With DFT (r2SCAN), we obtain for AlCo2Na3O6 (P-3m1) a calculated lowest direct bandgap of 1.97 eV.
Calculations on NiMgO3 (C2/m) with r2SCAN+U yield a net magnetic moment μ of 0.0 μB per atom.
Calculations on α-BiB3O6 (C2) with HSEsol yield an average volume per atom of 11 Å^3/atom. Experiment gives it a volume of 11.13 Å³/atom (diffraction).
Calculations on MnCrAs (P4/nmm) with r2SCAN+rVV10 yield a calculated electronic band gap of 0.0 eV.
With DFT (r2SCAN), we obtain for RhZrMgLi (F-43m) a density ρ of 5.58 g cm⁻³, an E_coh of 3.99 eV/atom and a density of states at the Fermi level of 0.691 per eV per atom.
With r2SCAN+U+rVV10, we obtain for VNbBr2Cl2 (P-1) a calculated electronic band gap of 1.9 eV.
Calculations on Cs2PuF6 (P-3m1) with DFT (r2SCAN) (remark: the magnetic order is undecided) yield a net magnetic moment μ of 0.4 μB per atom.
Calculations on NbSeBr3 (P2/c) with hybrid DFT (HSE06) yield a calculated lowest direct bandgap of 1.83 eV.
With DFT (PBE), we obtain for Gd2EuBaO5 (Cmcm) a net magnetic moment μ of 0.8 μB per atom.
Calculations on face-centered cubic iridium with DFT (PBE) yield a formation energy of 0.0 eV/atom.
Calculations on Co4MnTh (F-43m) with DFT (r2SCAN) yield a maximum atomic magnetic moment μ_max of 3.95 μ_B, a saturation magnetization of 1.24 T, an unsigned degree of spin polarisation at EF of 82 % and an energy change from FM to the most stable non-FM ordering of 68 meV per magnetic atom.
With DFT (r2SCAN), we obtain for CaB2O4 (calcium metaborate) (Pbcn) a calculated lowest direct bandgap of 6.14 eV.